Simulation summary

[DFT-r2SCAN] MnPd4Zn3 (space group No. 47): shear modulus = 57.9 GPa, Young's modulus = 155 GPa, Poisson ratio = 0.33, density = 9.90 g/cm³, hydrostatic bulk modulus = 155 GPa, universal anisotropy index = 1.1
[r²SCAN+rVV10] Ba2Ga (space group I4/mmm): mean Bader basin volume (Ba) = 40.2 Å³, mean Bader basin volume (Ga) = 47.5 Å³
[DFT-r2SCAN] YZrAu4 (space group No. 123): unscreened plasma energy of free electrons = 3.67 eV, least unscreened plasma energy over polarisations = 2.46 eV, lowest plasmon = 11.02 eV, sunlight absorbed by an opaque piece = 49 %, daylight through a 10 nm film = 23 %, width of hyperbolic range = 0.00 eV
[r²SCAN shifted to the HSE06 gap] NaAg5Cl6 (space group No. 12): onset of direct absorption at 1 per μm = 4.35 eV, theoretical onset above band gap = 1.58 eV, onset of direct absorption at 10 per μm = 4.77 eV, direct absorption at 589 nm = 0.00 per μm, efficiency of an ideal solar cell 0.5 μm thick by direct absorption = 0.2 %
[DFT-r2SCAN] CaYbFeN2 (space group No. 12): magnetic moment = 0.00 μB/atom
[DFT-r2SCAN] LaRu2Zn2B (space group No. 123): electrons per atom (filled shells, Zn 3d) = 9.9, band centre from the Fermi level (filled shells, Zn 3d) = -6.97 eV, electrons per atom (filled shells, B 2p) = 2.4, band centre from the Fermi level (filled shells, B 2p) = -3.32 eV
[DFT-r2SCAN] Y4Se7S (space group No. 1): distance to the next valence band = 0.01 eV
[r²SCAN+U] CaCu3Cr4O12 (space group No. 204): magnetic moment = 0.00 μB/atom
[DFT-r2SCAN] LaNiAl (space group Pnma): unscreened plasma energy of free electrons = 2.20 eV, least unscreened plasma energy over polarisations = 1.67 eV, lowest plasmon = 13.21 eV, plasmonic quality −ε1/ε2 at 633 nm = 0.04, sunlight absorbed by an opaque piece = 41 %, daylight through a 10 nm film = 21 %
[DFT-r2SCAN] cryolite-type Na3CuF6: hole mass (along b) = 32 m_e
[DFT-r2SCAN] aragonite-type PbCO3: bulk modulus = 66 GPa [observed: bulk modulus 63 GPa (powder, high-pressure X-ray diffraction)]
[DFT-r2SCAN] Zr5Nb2 (space group No. 139): width of hyperbolic range = 0.00 eV, mean interband ε2 from 800 to 2500 nm = 44